ZnAl2S4 (Fd-3m): calculated and measured properties

Volume
- calculated, GGA-PBE: 18.33 Å³/atom
- calculated, PET-OMat-S (machine-learned potential): 18.31 Å³/atom
- calculated, HSE: 17.97 Å³/atom
- calculated, vdW-DF-cx: 18.18 Å³/atom
- calculated, PBEsol+D3: 17.37 Å³/atom
- calculated, HSEsol: 17.58 Å³/atom
- calculated, DFT-LDA: 17.49 Å³/atom
- calculated, SevenNet-0 (machine-learned potential): 18.35 Å³/atom
- calculated, r²SCAN: 17.95 Å³/atom
- calculated, SevenNet-0+D3(BJ) (machine-learned potential): 17.7 Å³/atom
- calculated, GGA-PBEsol: 17.72 Å³/atom
- calculated, WC: 17.76 Å³/atom
- calculated, MACE-MPA-0 (machine-learned potential): 18.39 Å³/atom
- calculated, r2SCANh: 17.9 Å³/atom
- measured: 17.88 Å³/atom (diffraction)

Lattice constant a
- calculated, GGA-PBE: 10.09 Å
- calculated, GGA-PBEsol: 9.975 Å
- calculated, r²SCAN: 10.01 Å
- measured: 9.968 Å (spinel)

Band gap
- calculated, GW (G0W0 from r2SCAN): 3.98 eV
- calculated, HSE: 3.43 eV
- calculated, HSE06+D3: 3.46 eV
- calculated, r²SCAN: 2.92 eV
- calculated, PBE+rVV10L: 2.43 eV
- calculated, vdW-DF-cx: 2.46 eV
- calculated, r2SCANh: 3.51 eV
- calculated, GGA-PBE: 2.48 eV
- calculated, GGA-PBEsol: 2.38 eV
- calculated, rev-vdW-DF2: 2.44 eV
- calculated, DFT-LDA: 2.29 eV
- calculated, HSE06@PBE: 3.41 eV
- calculated, LDA (VWN): 2.30 eV
- calculated, WC: 2.37 eV
- measured: 3.5 eV (single crystal, 300 K, optical absorption edge)
- measured: 3.42 eV (spinel)

Density
- calculated, rev-vdW-DF2: 3.25 g/cm³
- calculated, r2SCANh: 3.28 g/cm³
- calculated, GGA-PBE: 3.201 g/cm³
- calculated, r²SCAN: 3.27 g/cm³
- calculated, HSE06+D3: 3.39 g/cm³
- calculated, HSE: 3.27 g/cm³
- calculated, GGA-PBEsol: 3.314 g/cm³
- calculated, r2SCAN+rVV10: 3.3 g/cm³
- calculated, HSEsol: 3.34 g/cm³
- measured: 3.29 g/cm³ (spinel, calculated from lattice parameter)
- measured: 3.3 g/cm³ (spinel, experimental density)